Nd2V2O4(SeO3)4·H2O (C2/c): theory against experiment

Volume. Calculations give 13.34 Å³/atom with r2SCAN meta-GGA. Experiment gives 13.22 Å³/atom (293 K, diffraction).